DFT results

| compound | space group | method | result | experiment |
|---|---|---|---|---|
| Er2Ni2Sn | P4/mbm | DFT (PBE) | lattice parameter a 7.311 Å; c 3.617 Å | a = 7.272 Å (X-ray diffraction) |
| Ge2Sb2Te5 | Cm | DFT (PBE) | atomic volume 32.2 Å³ per atom | - |